Calculated properties

| Compound | Space group | observed | Functional | Volume [Å³/atom] |
|---|---|---|---|---|
| MoPd5Cu2 | Fmmm | - | r²SCAN | 14.1 |
| Al2 La1 O6 Sc1 | No. 123 | - | GGA-PBEsol | 10.1 |
| Rb2 S2 Se2 Sr1 Zn2 | No. 8 | - | GGA-PBEsol | 27.2 |
| ordered Hg0.8Zn0.2Se0.4Te0.6 | No. 160 | - | GGA-PBEsol | 30.9 |
| Sc3AsTe2 | C2/c | - | PET-OMAD-S (machine-learned potential) | 22.8 |
| Cl1 F3 H1 Na5 | No. 8 | - | r²SCAN | 14.5 |
| As7 Ga5 In3 N1 | No. 1 | - | PET-OMat-S (machine-learned potential) | 22.2 |
| Mg2Cd2S3Se | Pmmm | - | r²SCAN | 19.9 |
| ordered ZnSe0.4Te0.6 | No. 44 | - | MACE-MPA-0 (machine-learned potential) | 27.3 |
| La1 O4 Ta1 | No. 15 | La1 O4 Ta1 (Cmc21): volume = 13.63 Å³/atom (diffraction) | MACE-MPA-0+D3(BJ) (machine-learned potential) | 13.8 |
| Cr1 N2 Nb1 W2 | No. 99 | - | GGA-PBEsol | 11.3 |
| Ga2AlAs2Sb | Imm2 | - | r²SCAN | 24.8 |
| B1 Pt1 | No. 164 | B1 Pt1 (P63/mmc): volume = 9.91 Å³/atom (diffraction) | GGA-PBEsol | 11.4 |
| Ba1 F6 Ti1 | No. 166 | - | r²SCAN | 14.3 |
| Mn1 O6 Sr1 Te1 | No. 149 | - | PET-OMat-S (machine-learned potential) | 14.0 |
| Al2 Ga1 Te3 | No. 12 | - | MACE-MPA-0+D3(BJ) (machine-learned potential) | 30.6 |
| ordered Mg0.25Cd0.25Zn0.5Te | No. 160 | - | GGA-PBEsol | 30.8 |
| Ba1 Ca2 Mg1 O8 Si1 Sn1 | No. 143 | - | GGA-PBEsol | 13.3 |
| Al2 Ba1 Te4 | No. 125 | volume = 34.77 Å³/atom (diffraction) | GGA-PBEsol | 33.9 |
| Fe5Co6Al | C2/m | - | PET-OMat-S (machine-learned potential) | 11.6 |
| ordered In0.4Ga0.6P0.8As0.2 | No. 8 | - | HSE | 22.9 |
| Ge1 O8 Si1 Sn1 Zr1 | No. 119 | - | rigid-ion Morse (force field) | 11.4 |
| Br6 K5 Rb1 | No. 8 | - | PET-OMAD-S+D3(BJ) (machine-learned potential) | 33.7 |
| Al2 In1 S8 Sr2 V1 | No. 111 | - | PET-OMat-S (machine-learned potential) | 25.4 |